1. Cd3SbBr3 in Pm: MACE-MPA-0 (machine-learned potential) average volume per atom 39 Å^3/atom
2. CoFeBi2O8 in Cmmm, under 3 GPa: r2SCAN longest Co bond length in the first coordination shell 2.069 Å, relative volume variation -1.604 %
3. Mn2STe in I-42d: r2SCAN+rVV10 (remark: not the ground state) largest single-site spin moment (m_max) 4.471 μB
4. Cr6SnSi in P-3: TPSS D(E) averaged from about 0.4 eV below to about 0.4 eV above EF 0.832 states/eV per atom
5. Re3VS4Te4 in R3m, at the lattice parameters of Re3SnS4Te4: MS0 D(E) averaged from about 0.4 eV below to about 0.4 eV above EF 0.243 states/eV per atom
6. Ag2InF5 in Cmcm, +1% biaxial strain in the (010) plane: PBEsol me* 0.48 m₀
7. Ti2Fe2Rh2AlGa in P-4m2: WC formation energy per atom -0.7 eV per atom
8. C16H14IN3S2 in P1, at 4.5 GPa: r2SCAN+D3(BJ)-ATM average volume per atom 9 Å^3/atom
9. GaAlS3 in Cmc21, (010)-plane biaxial strain: -2.25%: PET-OMAD-S+D3(BJ) (machine-learned potential) average volume per atom 18 Å^3/atom
10. Bi3Se4 in R-3m: MS-B86bl D(E) averaged from about 0.2 eV below to about 0.2 eV above EF 0.384 states/eV per atom
11. NpP (neptunium phosphide) in P-6m2: r2SCAN D(E) averaged from about 0.2 eV below to about 0.2 eV above EF 1.617 states/eV per atom, Fermi velocity averaged over the Fermi surface 1.488 10⁵ m/s, degree of spin polarisation around EF 94.84 %, largest single-site spin moment (m_max) 3.523 μB, relative energy (rocksalt phase = 0) 359.3 meV atom⁻¹ [observed: NpP (Fm-3m): ordered moment = 2.2 μB (for Np)]
12. α-plumbous oxide, +1% uniaxial deformation along [100]: LDA me* 0.30 m₀
13. Al2Hf2O7 in C2/m: G0W0+BSE binding energy of the lowest Q = 0 exciton 0.764 eV, index of refraction n at a wavelength of 589 nm accounting for electron-hole attraction 1.886
14. Al3GaSe6 in Cm, (001)-plane biaxial strain: +1.5%: PBEsol me* 0.40 m₀
15. InGaCdO4 in R3m: LDA average volume per atom 13 Å^3/atom
16. Bi2SbS4 in Imma, -1% uniaxial strain along [100]: PBEsol average volume per atom 26 Å^3/atom
17. Co2CrGaO6 in R3: HSE12s strong-absorption edge at α = 10 × 10⁴ cm⁻¹ 3.969 eV, reflectance at 589 nm 24.83 %, refractive index at 589 nm 2.986, extinction coefficient at 589 nm 0.000, refractive index at 193 nm 1.706, extinction coefficient at 193 nm 1.167
18. VZnGa in P63/mmc: PBEsol D(E) averaged from about 0.2 eV below to about 0.2 eV above EF 0.626 states/eV per atom, degree of spin polarisation around EF 43.66 %, largest single-site spin moment (m_max) 0.945 μB, spin-orbit-induced magnetic anisotropy energy (positive for an easy axis) -0.066 meV atom⁻¹, E_MCA/V (easy axis positive) -0.770 MJ/m³, μ_orb of the most magnetic element -0.015 μB
19. WPtS4 in P2/m: vdW-DF-C09 D(E) averaged from about 0.2 eV below to about 0.2 eV above EF 0.455 states/eV per atom
20. RbAsBr4 in C2: rev-vdW-DF2 (remark: doubtful: it includes the strain energy of another functional's geometry) formation energy per atom -1.1 eV per atom
21. Ag4CuCl5 in R3m: r2SCAN me* 0.30 m₀
22. TlPtBiO6 in P312: MACE-MPA-0 (machine-learned potential) (remark: without LO-TO splitting) highest phonon wavenumber at q = 0 (without LO–TO splitting) 518 cm-1
23. M-yttrium orthotantalate: r2SCAN shortest Ta nearest-neighbor distance 1.867 Å
24. Mo3Pt5 in P4/mmm: HSE06 average volume per atom 15 Å^3/atom
25. Rb2BaPtO4 in I-4m2: MACE-MPA-0 (machine-learned potential) frequency of the lowest Γ-point optical mode (negative values denote imaginary frequencies) -34.64 cm-1
26. Pb4SO3 in P-43m: MS-B86bl calculated band gap Eg 0.0 eV
27. Rb2Ge2Se5 in P21/c: r2SCAN+rVV10 formation energy per atom -0.8 eV per atom
28. La2InGa in P4/mmm: HSE06 average volume per atom 29 Å^3/atom
29. CaRuCuSi2 in F222, I-4m2-ordered: r2SCAN calculated band gap Eg 0.0 eV
30. Mg2In3GaO8 in R-3m: PBEsol average volume per atom 12 Å^3/atom
31. Hf2TiSnTe6S2 in P2/m: r2SCAN+rVV10 average volume per atom 29 Å^3/atom
32. FeBi3O7 in C2221: HSE06 (remark: not the ground state) calculated band gap Eg 0.0 eV